Simulation summary

formula, symmetry, case, experiment, theory, computed electronic band gap [eV]
(112̄0)-oriented Nb₄W₂Mo₃ surface, P3̄m1, 4.5 Å film, -, HISS, 0.00
UGe3, Pm-3m, -, "band gap 0 eV (a metal, no gap)", mBEEF, 0.00
(010)-oriented MgZrNi₂ surface, Amm2, 10.1 Å film, -, HSE06, 0.00
ScRh4, I4/m, "(110) surface, 12.9 Å film", -, r²SCAN, 0.00
CoNi₇, Fm3̄m, -, -, PBEsol, 0.00
Rb3As2, C2/c, "(110) surface, 6.3 Å film", -, HISS, 0.00
RhPd₂Cu₅, I4/mmm, -, -, MS-PBEl, 0.00
Ga3Al2N2As3, R3m, "(11-20) surface, 3.7 Å film", -, HSE03, 2.74
NbW3Mo2, Imma, "(010) surface, 9.5 Å film", -, r²SCAN+SOC, 0.00
AgAlSe2, P-4m2, -, "AgAlSe2 (chalcopyrite, I-42d): band gap 2.55 eV", B1WC, 1.77
TiPt₂, -, "slab model of the (010) surface, about 8 Å thick, with Pd for the outermost Pt", -, HSE06, 0.00
Ge₄Si, C2/m, -, "Ge0.8Si0.2 (alloy, Fd-3m): band gap 0.86 eV (single crystal)", r²SCAN, 0.62